r2SCAN+rVV10 gives CuSc₂O₄ [P2₁/c] (remark: the magnetic order is undecided) a largest atomic moment of 0.65 μB, a magnetisation of 0.15 T and a lead of parallel spins over the best other order of 0.0 meV per magnetic atom.
HSE06 hybrid DFT predicts that AgAsO₃ [R3̄] has a calculated least direct gap of 2.21 eV.
r2SCAN+rVV10 gives Th₃OsH₄O₄ [P4/mmm] a shear modulus of 60 GPa and a Young's modulus of 162 GPa.
r2SCAN meta-GGA predicts that BaPt5In2 [P-3m1] has a magnetic moment of 0.0 μB/atom.
r2SCAN meta-GGA predicts that PtSc₂O₄ [P2₁/c] (no spin) has a formation energy of -2.8 eV/atom.
r2SCAN+rVV10 gives Be(NO₃)F [R3] a density of 1.58 g/cm³ and a cohesive energy of 4.52 eV/atom.
HSE06 hybrid DFT predicts that zinc gallium sulfide [Imma] has a calculated least direct gap of 1.52 eV.
r2SCAN+DMFT at 600 K with a fixed double counting, paramagnetic gives MnRu₂Al₃ [P3̄m1] (double counting: fixed, bands: r2scan, kelvin: 600) a paramagnet's gap by DMFT of 0.0 eV, a paramagnet's largest lasting local moment along one axis by DMFT of 2.80 μB and a largest instantaneous local moment along one axis by DMFT of 3.10 μB.
r2SCAN+rVV10 gives Th2AsON [I-4m2] a volume of 19 Å³/atom.
r2SCAN meta-GGA predicts that the (001) surface plane of V₈MoGe [P2/m] has a work function of 4.3 eV.
r2SCAN meta-GGA predicts that Mg2B2O5 [P-1] has a volume of 9 Å³/atom. In the lab, it shows a volume of 9.52 Å³/atom (296 K, diffraction).
r2SCAN meta-GGA gives Li₆Ir₂O₇ [C2/m] a formation energy of -1.6 eV/atom.
r2SCAN+rVV10 gives In₅As₄P [I4̄] a magnetic moment of 0.0 μB/atom.
r2SCAN+rVV10 predicts that MgMo₃Co₄Ge₄ [I4̄2m] has a formation energy of -0.2 eV/atom.
r2SCAN+rVV10 predicts that SO [P21] has a density of 2.04 g/cm³, an energy above competing phases of 9 meV/atom and a cohesive energy of 3.75 eV/atom.
r2SCAN meta-GGA gives B2 MgAu [Pm-3m] a density of 10.50 g/cm³, an energy above competing phases of -52 meV/atom, a cohesive energy of 3.18 eV/atom and a states at Fermi level of 0.27 per eV per atom.
r2SCAN meta-GGA gives SrRh₂Ge₄ [C2/m] a volume of 20 Å³/atom.
HSE06 hybrid DFT predicts that Na4Li2Co2O5 [P42/mnm] has a largest atomic moment of 2.33 μB, a magnetisation of 0.00 T and a lead of parallel spins over the best other order of -95 meV per magnetic atom.
r2SCAN meta-GGA gives the (010) surface plane of V₃₃Cr₃B₁₆As₆ [C2] (no spin) a surface energy of 2.4 J/m2.
r2SCAN+U gives iron orthovanadate [I4̄] a density of 2.17 g/cm³. Experiment gives FeVO4 (P-1) a density of 3.68 g/cm³.
evGW0 predicts that BiAlO4 [I41md] has a calculated band gap of 1.9 eV.
r2SCAN meta-GGA gives hexagonal BaTcO₃ a density of 6.93 g/cm³, an energy above competing phases of -73 meV/atom and a cohesive energy of 5.77 eV/atom.
r2SCAN meta-GGA predicts that Nb₃N₄ [P6₃/m] has a formation energy of -1.2 eV/atom.
r2SCAN meta-GGA gives ZnIrMoS₄ [Imm2] a formation energy of -0.7 eV/atom.